Simulation summary

compound, space group, case, theory, remark, result, observed
full-Heusler Ni2MnSn, -, -, GGA-PBEsol, -, magnetic moment per atom 0.98 μ_B/atom, "saturation moment per atom 1.05 μB (L21, spontaneous magnetisation at 4.2 or 5 K)"
HgZnSeTe, R3m, (10-10) in-plane biaxial strain of -3%, LDA, -, wavenumber of the lowest-lying optical phonon at the Brillouin zone centre (negative if imaginary) 17.21 1/cm, -
ordered Ge0.5Si0.5C, P-4m2, (001) in-plane biaxial strain of -0.75%, SevenNet-0+D3(BJ) (machine-learned potential), -, elastic strain energy 1.109 meV/atom; mean in-plane stress σ_∥ (positive = tensile) -2.167 GPa, -
WC-type TaN, -, (0001) in-plane biaxial strain of +1.2%, GGA-PBEsol, -, volume per atom 10.8 Å^3/atom, unstrained TaN (P-6m2): volume 10.78 Å³/atom (diffraction)
AlB3N4, Pmm2, -, LDA, -, volume per atom 9.7 Å^3/atom, -
ordered Hf0.5Zr0.5Si2, Amm2, -, GGA-PBE, -, E_f -0.61 eV atom⁻¹, -
TaAsCl, -, "sheet, +3.2% uniaxial strain along a shortest lattice vector", WC, "doubtful: the cells may differ in a second way, such as a distortion that only some of them made, so their differences needn't come from the stated change", electronic density of states near the Fermi level (within about 0.2 eV) 0.397 states/eV per atom, -
Bi3SbSeTe5, Pm, "uniaxial [100] strain of -2.4%, laterally clamped", GFN1-xTB (tight binding), -, elastic strain energy 4.752 meV/atom; uniaxial tensile stress (negative in compression) -2.250 GPa, -